DFT results

ordered Sc0.5Al0.5N (R3m), P = 3 GPa / PBE0 / calculated lowest direct band-gap energy E_dir 5.115 eV
chalcopyrite CuAlSe2 (I-42d) / r2SCAN / minimum optical phonon frequency ω_min at the Γ point (imaginary modes negative) 64.50 1/cm / mean κ_lat (T = 300 K) 5.851 W/m·K / κ_lat ⊥ c at 300 K 5.709 W/m·K / lattice thermal conductivity (κ_xx + κ_yy + κ_zz)/3 at 300 K with one isotope per element 5.903 W/m·K
B2 RuZr (Pm-3m) / HSE06 / atomic volume 17 Å³ per atom [measured: volume = 17.21 Å³/atom (diffraction)]
NaGeCl3 (R3c) / vdW-DF / enthalpy of formation -1.5 eV/atom